Simulation summary

| compound | symmetry | case | method | remark | result | experiment |
|---|---|---|---|---|---|---|
| AlGa2PTe3 | Cm | - | optB86b-vdW | doubtful: it includes the strain energy of another functional's geometry | heat of formation -0.34 eV atom⁻¹ | - |
| AlSnRbF6 | P1 | - | DFT (r2SCAN) | - | Debye temperature from elastic constants 245.5 K | - |
| SnZn2SiSb3P | P1 | - | DFT (r2SCAN) | - | hole effective mass (harmonic mean over directions) 0.132 m_0; highest phonon frequency at q = 0 for the cell used in the calculation 408.9 1/cm; mixing energy relative to Zn2SnSiP4 and Zn2SnSiSb4 in the I-4 structure 27.21 meV per atom | - |
| TiAl3 | Pmmm | - | HSEsol | doubtful | average vF 5.877 10⁵ m/s | - |
| GaV2C | R3m | - | PET-OMat-S (machine-learned potential) | - | K0 162 GPa | - |
| Zn3MgSe3Te | P3m1 | +0.5% biaxial strain parallel to (11-20) | PET-OMAD-S (machine-learned potential) | - | V/N 24.9 Å³/atom | - |
| LiNi2P2 | I4/mmm | +1.5% biaxial strain in the (001) plane | DFT (r2SCAN) | - | wavenumber of the lowest-lying optical phonon at the Brillouin zone centre (negative if imaginary) 152.3 1/cm | - |
| CdCu2GeS3Te | Cm | - | PET-OMat-S (machine-learned potential) | - | K0 60 GPa | - |
| PdAs2 | Pnnm | - | DFT (PBEsol) | - | V/N 18.5 Å³/atom | PdAs2 (Pa-3): volume = 17.81 Å³/atom (diffraction) |
| Mg3Ca | Fm-3m | - | DFT (PBEsol) | - | bulk resistivity at room temperature 13.4 μΩ·cm | - |
| Mo2NbC2 | R-3m | - | hybrid DFT (HSE06) | - | elastic stiffness coefficient c33 503.7 GPa; elastic stiffness coefficient c44 68.11 GPa; VRH Poisson's ratio 0.326; longitudinal wave speed cL in a polycrystal 7.333 km/s; S-wave velocity of the polycrystalline material 3.727 km/s; Debye temperature from elastic constants 546.8 K | - |
| Ag3Na3As2 | R-3m | - | RS-DDH+SOC | - | calculated bandgap 0.69 eV | - |